InAl2GaAsBi3 (Pm), at 3 GPa
functional: PET-MAD-S 1.6 (machine-learned potential)
V/N: 29.3 Å³/atom

W3Fe5 (No. 123), at 1.5 gigapascals
functional: MACE-MPA-0 (machine-learned potential)
V/N: 12.9 Å³/atom

TaNi2As2 (No. 164), in the unit cell of HfNi2As2
functional: r2SCAN meta-GGA
product of resistivity and electron mean free path along the c direction: 11.62 10⁻¹⁶ Ω m²

cubic Laves phase NbCr2
functional: GGA-PBEsol
a-axis lattice constant: 6.870 Å
mass density: 8.067 g/cm^3
mean nearest-neighbor separation: 2.569 Å
measured: a = 6.974 Å (diffraction), density 7.76 g/cm³

3R-MoSe2, uniaxially strained by -2.4% along [0001], zero transverse strain
functional: r2SCAN+D3(BJ)
mean nearest-neighbor separation: 2.523 Å
shortest Se–X distance (X in the first shell): 2.523 Å
longest Se bond length in the first coordination shell: 2.524 Å

Cd2SnS3 (No. 71)
functional: PET-MAD-S 1.6 (machine-learned potential)
V/N: 21.6 Å³/atom

NaLaVO4 (No. 129), -0.75% uniaxial strain parallel to [001]
functional: HSE12
remark: not the ground state
largest atomic spin magnetic moment: 0.774 μB
elastic strain energy: 0.194 meV atom⁻¹
tension-positive uniaxial stress: -0.666 GPa

MgZn3S2Se2 (No. 160), +0.5% uniaxial strain parallel to [0001]
functional: GW (G₀W₀@r2SCAN)
calculated band gap: 2.90 eV

AlInGa2N2As2 (Pm), +3% biaxial strain in the (001) plane
functional: r2SCAN meta-GGA
elastic strain energy: 19.97 meV atom⁻¹
average of the two in-plane principal stresses (tension taken as positive): 5.993 GPa

CuAgGeS2Te (No. 1)
functional: r2SCAN meta-GGA
V/N: 22.9 Å³/atom

Rh5Pt (No. 65)
functional: HSE06 hybrid DFT
calculated band gap: 0.00 eV

monoclinic wolframite-type CuWO4 (No. 13), ε_biax = +1% in the (010) plane
functional: HSE06 hybrid DFT
remark: not the ground state
min. optical phonon freq. at Γ (imag. as negative): 85.42 cm⁻¹

NiAu3 (P4/mmm)
functional: HSE06 hybrid DFT
E_f: 0.09 eV/atom

Ti4AlSiC2 (P-6m2)
functional: MACE-MPA-0 (machine-learned potential)
bulk modulus B0: 151 GPa

TiRh2Al3 (No. 123)
functional: optB88-vdW
V/N: 14.4 Å³/atom

CdIr2Sn2 (No. 164)
functional: GGA-PBEsol
density of electronic states g(E) within roughly 0.2 eV on either side of the Fermi level: 0.437 states/eV per atom